{"formula": "cubic SrTiO3", "xc": "rigid-ion Morse (force field)", "V/N [Å³/atom]": 12.1, "experiment": "volume 11.91 Å³/atom (diffraction)"}